Crystal; Space group; System; Method; Result; expt.
tetragonal As2In5P3; #119; -; r²SCAN; "a-axis length 4.236 Å; c 29.90 Å; volumetric mass density 5.057 g/cm3; average nearest-neighbor distance ⟨d_NN⟩ 2.581 Å"; -
Y2Ge2O7; C2/m; +2% biaxial strain in the (001) plane; HSE06; "a-axis length 7.114 Å; b-axis length 9.342 Å; c 4.863 Å; volumetric mass density 4.587 g/cm3; average nearest-neighbor distance ⟨d_NN⟩ 1.843 Å; shortest Ge–X distance (X in the first shell) 1.748 Å"; -
tetragonal AuGaMg2Sr; #107; -; r²SCAN; "a-axis length 4.498 Å; c 11.81 Å; volumetric mass density 5.600 g/cm3; average nearest-neighbor distance ⟨d_NN⟩ 2.827 Å"; -
tetragonal BeCdSe2; #122; -; r²SCAN; "a-axis length 5.731 Å; c 10.80 Å; volumetric mass density 5.229 g/cm3; average nearest-neighbor distance ⟨d_NN⟩ 2.352 Å"; -
BaZn2AlSn; I4mm; -; r²SCAN; "a-axis length 4.634 Å; c 11.23 Å; volumetric mass density 5.698 g/cm3; average nearest-neighbor distance ⟨d_NN⟩ 2.845 Å"; -
orthorhombic CeGa6Ir2La; #38; +2% biaxial strain in the (001) plane; r²SCAN; "a-axis length 6.192 Å; b-axis length 6.195 Å; c 10.30 Å; volumetric mass density 9.089 g/cm3; average nearest-neighbor distance ⟨d_NN⟩ 2.599 Å; shortest La–X distance (X in the first shell) 3.244 Å"; -
orthorhombic AsGa2P; #26; -; r²SCAN; "a-axis length 3.918 Å; b-axis length 6.783 Å; c 6.458 Å; volumetric mass density 4.748 g/cm3; average nearest-neighbor distance ⟨d_NN⟩ 2.383 Å"; -
rhombohedral Mg3Se7Zn4; #160; -; r²SCAN; "a-axis length 4.083 Å; c 70.38 Å; volumetric mass density 4.350 g/cm3; average nearest-neighbor distance ⟨d_NN⟩ 2.485 Å"; -
GaAlN2; P3m1; -; PBEsol; "a-axis length 3.146 Å; c 5.096 Å; volumetric mass density 4.741 g/cm3; average nearest-neighbor distance ⟨d_NN⟩ 1.909 Å; shortest Al–X distance (X in the first shell) 1.898 Å; longest Al bond length in the first coordination shell 1.906 Å"; -
M-YTaO4; C2/c; +1% uniaxial strain along [100]; HSE06; "a-axis length 7.036 Å; b-axis length 10.94 Å; c 5.062 Å; volumetric mass density 7.535 g/cm3; average nearest-neighbor distance ⟨d_NN⟩ 1.958 Å; shortest O–X distance (X in the first shell) 1.859 Å"; "YTaO4 (C2/c): b = 10.931 Å (powder X-ray diffraction, on the paper's own axes); unstrained YTaO4 (phase not stated): density = 7.5 g/cm³ (Nb-activated phosphor)"
orthorhombic AsGa2InN2; #44; +0.75% biaxial strain in the (001) plane; r²SCAN; "a-axis length 3.513 Å; b-axis length 3.656 Å; c 14.99 Å; volumetric mass density 6.161 g/cm3; average nearest-neighbor distance ⟨d_NN⟩ 2.108 Å; shortest As–X distance (X in the first shell) 2.368 Å"; -
GeSi3; R-3m; -; r²SCAN; "a-axis length 3.885 Å; c 38.05 Å; volumetric mass density 3.143 g/cm3; average nearest-neighbor distance ⟨d_NN⟩ 2.365 Å"; -
LiNbO2; P63/mmc; -; PBEsol; "a-axis length 2.891 Å; c 10.39 Å; volumetric mass density 5.821 g/cm3; average nearest-neighbor distance ⟨d_NN⟩ 2.110 Å; mean Li–neighbor distance (6 nearest neighbors) 2.105 Å"; a = 2.9, c = 10.46 Å (experimental value quoted from earlier work)
tetragonal Al3Ga2Ta; #115; -; r²SCAN; "a-axis length 3.871 Å; c 6.695 Å; volumetric mass density 6.644 g/cm3; average nearest-neighbor distance ⟨d_NN⟩ 2.613 Å; mean Ta–neighbor distance (12 nearest neighbors) 2.803 Å"; -
rhombohedral BaCl6Rh; #166; -; PBEsol; "a-axis length 9.124 Å; c 8.020 Å; volumetric mass density 3.903 g/cm3; average nearest-neighbor distance ⟨d_NN⟩ 2.417 Å"; -
tetragonal AsCa4ClSSe; #119; -; r²SCAN; "a-axis length 5.834 Å; c 11.85 Å; volumetric mass density 3.144 g/cm3; average nearest-neighbor distance ⟨d_NN⟩ 2.872 Å; shortest Se–X distance (X in the first shell) 2.920 Å; longest Se bond length in the first coordination shell 3.036 Å"; -
PbB2SnO6; R-3; -; r²SCAN; "a-axis length 4.980 Å; c 16.93 Å; volumetric mass density 6.076 g/cm3; average nearest-neighbor distance ⟨d_NN⟩ 1.564 Å; shortest B–X distance (X in the first shell) 1.376 Å; longest B bond length in the first coordination shell 1.376 Å"; -
Sn2SiC; P3m1; -; r²SCAN; "a-axis length 3.890 Å; c 6.545 Å; volumetric mass density 5.374 g/cm3; average nearest-neighbor distance ⟨d_NN⟩ 2.315 Å; average distance between each Sn atom and its closest neighbour 2.275 Å"; -
monoclinic Cs4Cu4SeTe3; #8; -; r²SCAN; "a-axis length 11.64 Å; b-axis length 10.50 Å; c 8.575 Å; volumetric mass density 4.204 g/cm3; average nearest-neighbor distance ⟨d_NN⟩ 2.849 Å; β (conventional cell) 109.9 °"; -
tetragonal Fe2NiW; #123; at 2.5 GPa; r²SCAN; "a-axis length 3.591 Å; c 3.640 Å; volumetric mass density 12.53 g/cm3; average nearest-neighbor distance ⟨d_NN⟩ 2.539 Å; shortest W–X distance (X in the first shell) 2.539 Å; longest W bond length in the first coordination shell 2.557 Å"; -
rhombohedral Al2BaBi2O7; #155; +1.5% biaxial strain in the (0001) plane; HSE06; "a-axis length 5.607 Å; c 24.06 Å; volumetric mass density 5.484 g/cm3; average nearest-neighbor distance ⟨d_NN⟩ 1.897 Å; shortest Bi–X distance (X in the first shell) 2.063 Å; longest Bi bond length in the first coordination shell 2.063 Å"; -
orthorhombic AsGa2In2N3; #25; +2.4% biaxial strain in the (010) plane; r²SCAN; "a-axis length 3.563 Å; b-axis length 3.551 Å; c 10.36 Å; volumetric mass density 6.159 g/cm3; average nearest-neighbor distance ⟨d_NN⟩ 2.125 Å; shortest N–X distance (X in the first shell) 2.033 Å"; -
trigonal AlB2P3; #156; at 8 GPa; r²SCAN; "a-axis length 3.337 Å; c 8.485 Å; volumetric mass density 2.872 g/cm3; average nearest-neighbor distance ⟨d_NN⟩ 1.998 Å; shortest P–X distance (X in the first shell) 1.940 Å; longest P bond length in the first coordination shell 2.021 Å"; -
trigonal MgPb3Se6Sn2; #156; -; r²SCAN; "a-axis length 4.242 Å; c 20.99 Å; volumetric mass density 6.890 g/cm3; average nearest-neighbor distance ⟨d_NN⟩ 2.981 Å"; -